{"formula": "wurtzite CdSe", "sg": "P63mc", "case": "-1.2% biaxial strain in the (0001) plane", "xc": "PBE", "volume [Å3/atom]": 29.4, "experimental value": "unstrained CdSe (P63mc): volume = 28.05 Å³/atom (diffraction)"}
{"formula": "SnSiGe2", "sg": "P-4m2", "case": "+2% biaxial strain in the (001) plane", "xc": "RPBE", "strain energy Es [meV per atom]": 6.336, "average of the two in-plane principal stresses (tension taken as positive) [GPa]": 1.855}
{"formula": "wurtzite BN", "case": "-2.4% uniaxial strain along [1-100]", "xc": "revPBE", "volume [Å3/atom]": 5.9, "experimental value": "unstrained BN (F-43m): volume = 5.91 Å³/atom (diffraction)"}
{"formula": "rock salt ScN", "sg": "Fm-3m", "case": "+3% biaxial strain in the (001) plane", "xc": "PBE", "lowest optical-branch frequency at the BZ center (negative for an imaginary mode) [1/cm]": 175.5}
{"formula": "Mn-Fe-Pt-Ni compound MnFePtNi5", "sg": "P4/mmm", "case": "-1% biaxial strain in the (100) plane", "xc": "PBEsol", "cell length c [Å]": 7.032, "volumetric mass density [g/cm^3]": 10.99, "nearest-neighbor distance averaged over all atoms [Å]": 2.482, "d_min(Mn–first shell) [Å]": 2.469, "longest Mn–X distance (X = first-shell neighbor) [Å]": 2.538, "strain component in the direction normal to (100) [%]": 1.122}
{"formula": "Al-Ag compound AlAg", "sg": "R-3m", "case": "on the lattice of AlCu", "xc": "r2SCAN", "density of states within about 0.2 eV of the Fermi energy [states/eV per atom]": 0.288, "⟨vF⟩ [10⁵ m/s]": 8.643}
{"formula": "PdSeS", "sg": "Pca2_1", "case": "+3% biaxial strain in the (010) plane, other dimensions held", "xc": "rev-vdW-DF2", "nearest-neighbor distance averaged over all atoms [Å]": 2.325, "d_min(S–first shell) [Å]": 2.290, "longest S–X distance (X = first-shell neighbor) [Å]": 2.404}
{"formula": "V2O5 (vanadium oxide)", "sg": "C2/c", "case": "on the lattice of Nb2O5", "xc": "BLYP", "calculated minimum direct energy gap [eV]": 2.189, "experimental value": "unstrained V2O5 (Pmmn): smallest direct gap = 2.3 eV (powder, diffuse reflectance)"}
{"formula": "Ir-Ga compound IrGa", "sg": "Pm-3m", "case": "on the lattice of CoGa", "xc": "PBE", "nearest-neighbor distance averaged over all atoms [Å]": 2.503, "average Ir-site bond length (8 nearest neighbors) [Å]": 2.503}
{"formula": "CsTlF3 (cesium thallium fluoride)", "sg": "Fm-3m", "xc": "SevenNet-l3i5 (machine-learned potential)", "volume [Å3/atom]": 23.2}
{"formula": "Co-Ni-Cu compound CoNi2Cu2", "sg": "R3m", "case": "at 15 GPa", "xc": "r2SCAN", "density of states within about 0.2 eV of the Fermi energy [states/eV per atom]": 0.765, "spin polarization near EF [%]": -59.53, "largest atomic spin magnetic moment [μ_B]": 1.849}
{"formula": "HfZrNbN3 (hafnium zirconium niobium nitride)", "sg": "P-3m1", "xc": "LAK", "density of states within about 0.4 eV of the Fermi energy [states/eV per atom]": 0.331}
{"formula": "MnNi2TiO6 (manganese nickel titanium oxide)", "sg": "R3", "xc": "PET-OMat-S (machine-learned potential)", "compression modulus [GPa]": 174}
{"formula": "Pb2ZrTiO6", "sg": "P4/mmm", "case": "at 2.5 GPa", "xc": "PBE", "calculated VBM–CBM gap [eV]": 2.29}
{"formula": "Mo-Ru-Al compound MoRu2Al", "sg": "Fm-3m", "xc": "PBE", "ΘD (elastic) [K]": 414.1}
{"formula": "NaScO2", "sg": "I41/amd", "case": "at 3 GPa", "xc": "PBEsol", "remark": "without LO-TO splitting", "highest phonon wavenumber at q = 0 (without LO–TO splitting) [1/cm]": 496}
{"formula": "TiSiC2", "sg": "P3m1", "case": "P3m1 order with 38% unlike pairs", "xc": "PBE", "remark": "doubtful: it includes the strain energy of another functional's geometry", "total-energy difference E − E(ordered P63mc) [meV per atom]": -7.397}
{"formula": "Tl3AsSe3", "sg": "R3m", "xc": "PBEsol", "calculated VBM–CBM gap [eV]": 0.28, "experimental value": "band gap = 1.3 eV"}
{"formula": "SnBiSbS4", "sg": "R3m", "xc": "rVV10", "remark": "without LO-TO splitting", "highest phonon wavenumber at q = 0 (without LO–TO splitting) [1/cm]": 250}
{"formula": "Ga5AlN6 (gallium aluminum nitride)", "sg": "Cm", "xc": "PET-OMAD-S+D3(BJ) (machine-learned potential)", "remark": "without LO-TO splitting", "highest phonon wavenumber at q = 0 (without LO–TO splitting) [1/cm]": 727}
{"formula": "Mn4GeS8", "sg": "F-43m", "xc": "RPBE", "remark": "doubtful: it includes the strain energy of another functional's geometry", "E_form [eV per atom]": -0.39}
{"formula": "ScGe", "sg": "Cmcm", "case": "+1% biaxial strain in the (100) plane, other dimensions held", "xc": "PBE", "calculated VBM–CBM gap [eV]": 0.00}
{"formula": "delafossite PdCoO2", "sg": "R-3m", "xc": "PBEsol", "volume [Å3/atom]": 10.1}
{"formula": "MoNbN2 (molybdenum niobium nitride)", "sg": "P4/mmm", "xc": "r2SCAN", "density of states within about 0.2 eV of the Fermi energy [states/eV per atom]": 0.578}